| Crystal | Symmetry | System | Method | Remark | Result | measured |
|---|---|---|---|---|---|---|
| Mg2AuCu | P4/mmm | - | DFT (r2SCAN) | - | energy of formation -0.34 eV/atom | - |
| trigonal Cd₃SeTe₂ | P3̄m1, trigonal | - | DFT (LDA) | - | lowest optical phonon at the zone centre (negative if imaginary) 31.89 cm⁻¹ | - |
| chalcopyrite AgAlS₂ | I4̄2d, tetragonal | ε_biax = +2.4% in the (110) plane, all other strains zero | DFT (PBEsol) | without LO-TO splitting | top optical phonon 406 cm-1 | - |
| orthorhombic FeSeS | Pmn2₁, orthorhombic | - | DFT (r2SCAN) | - | longest distance from S to its first shell of neighbours 2.382 Å | - |
| rhombohedral CsRbSn₂O₃ | R3̄m, rhombohedral | ε_biax = -2.4% in the (101̄0) plane, all other strains zero | PET-OMAD-S (machine-learned potential) | - | energy relative to the unstrained cell 5.735 meV/atom; mean in-plane stress, positive in tension -1.662 GPa | - |
| hexagonal Hf₂GeN | P6₃/mmc, hexagonal | +2.4% (0001) biaxial strain | DFT (LDA) | - | density of states within about 0.2 eV of the Fermi level 0.382 states/eV per atom; mean in-plane stress, positive in tension 5.072 GPa | - |
| monoclinic Cu₂AlGaCl₈ | C2, monoclinic | - | optB88-vdW | doubtful: it relaxed to a cell whose proportions differ from the given one's by over 8% | volume 23.7 Å³/atom | - |
| orthorhombic Ca₂NiAuIn₄ | Amm2, orthorhombic | - | MACE-MPA-0 (machine-learned potential) | - | volume 23.2 Å³/atom | - |
| wurtzite MgSe | P63mc | - | evGW0@PBEsol | - | calculated smallest direct gap 4.359 eV | MgSe (zinc blende, F-43m): band gap = 4.05 eV (300 K) |
| monoclinic BaSr₃AsSe₂I | Pm, monoclinic | - | DFT (PBEsol) | - | calculated band gap 0.38 eV | - |
| orthorhombic InGa₄Sb₃Te₃ | Pmm2, orthorhombic | - | DFT (r2SCAN) | doubtful | mean electron mass 0.17 m_e | - |
| diamond (C) | - | [111] axis strained uniaxially by +2.4% | rMGGAC | - | calculated band gap 4.47 eV | unstrained C (diamond, Fd-3m): band gap = 5.5 eV (300 K) |
| D019 Ni₃Sn | - | ε_biax = +1.6% in the (0001) plane, all other strains zero | hybrid DFT (HSE06) | without LO-TO splitting | top optical phonon 252 cm-1 | - |
| tetragonal ordered W₀.₅Mo₀.₅Pt | P4/mmm, tetragonal | - | SOGGA | - | lowest optical phonon at the zone centre (negative if imaginary) 97.23 cm⁻¹ | - |
| GaB2NSb2 | P3m1 | - | DFT (PBEsol) | - | density of states within about 0.2 eV of the Fermi level 0.095 states/eV per atom; shear modulus (Hill average) 67.59 GPa; Young's modulus (Hill average) 166.6 GPa; elastic constant C11 203.8 GPa; elastic constant C12 61.01 GPa; elastic constant C13 39.59 GPa | - |
| tetragonal Ag₄TiTe₄ | I4̄2m, tetragonal | ε_biax = -4.5% in the (110) plane, all other strains zero | DFT (r2SCAN) | without LO-TO splitting | top optical phonon 276 cm-1 | - |
| monoclinic Ba₆S₅Te | C2/m, monoclinic | sheared by +4.5% between the [001] and [010] axes | RS-DDH+SOC | - | calculated smallest direct gap 3.280 eV | - |
| FrLuS2 | P63/mmc | - | PET-MAD-S 1.6 (machine-learned potential) | - | bulk modulus 44 GPa | - |
| Nb6CN5 | P-6m2 | - | r2SCAN+SOC | - | density of states within about 0.4 eV of the Fermi level 0.278 states/eV per atom | - |
| CsGeTeS2 | P1 | - | DFT (r2SCAN) | doubtful: two programs disagree under PBEsol | mean electron mass 0.64 m_e | - |
| tetragonal SrCa₂Cu | P4mm, tetragonal | - | DFT (PBEsol) | - | energy of formation 0.03 eV/atom | - |
| rhombohedral ordered Ga₀.₂₅Al₀.₇₅N | R3m, rhombohedral | pressure: 8 GPa | DFT (r2SCAN) | without LO-TO splitting | top optical phonon 878 cm-1 | - |
| AgCuBi2Se4 | I-4 | at 4 GPa | hybrid DFT (HSE06) | - | calculated band gap 1.03 eV | - |
| trigonal Ga₂AlN₃ | P3m1, trigonal | [0001] axis strained uniaxially by +3% | DD-r2SCANH | - | calculated band gap 3.83 eV | Ga2AlN3 (alloy, P63mc): band gap = 4.09 eV (film, photoluminescence peak) |
| tetragonal Tl₂PBi | I4̄2d, tetragonal | - | PET-OMAD-S (machine-learned potential) | - | shear modulus (Hill average) 13.37 GPa; Young's modulus (Hill average) 35.93 GPa; elastic constant C11 49.53 GPa; elastic constant C12 33.94 GPa; elastic constant C13 32.50 GPa; elastic constant C33 48.46 GPa | - |
| La2CdCu | P4/mmm | - | DFT (LDA) | - | volume 25.4 Å³/atom | - |
| orthorhombic ordered AlAs₀.₆Sb₀.₄ | Imm2, orthorhombic | +2% (001) biaxial strain | r2SCAN0 | - | calculated smallest direct gap 2.298 eV | - |
| monoclinic La₂Ti₂GeO₉ | C2/m, monoclinic | - | HISS | doubtful | hole mass (harmonic mean over directions) 2.704 m_e | - |
| MoPt2Co | P4/mmm | - | DFT (PBEsol) | doubtful: differences from other cells or methods may come from unequal k-meshes, smearings or other settings | lowest optical phonon at the zone centre (negative if imaginary) 93.95 cm⁻¹ | - |
| monoclinic BaNbP₂O₈ | C2/m, monoclinic | [100] axis strained uniaxially by +0.75% | DFT (LDA) | doubtful: a missing or small moment may come from starting with too little spin, or none | density of states within about 0.4 eV of the Fermi level 0.532 states/eV per atom | - |
| tetragonal Ga₂SeI₄ | I4/mmm, tetragonal | - | optB88-vdW | - | calculated band gap 0.83 eV | - |
| Sr4AlGa3O10 | Fmm2 | - | MACE-MPA-0 (machine-learned potential) | - | volume 13.8 Å³/atom | - |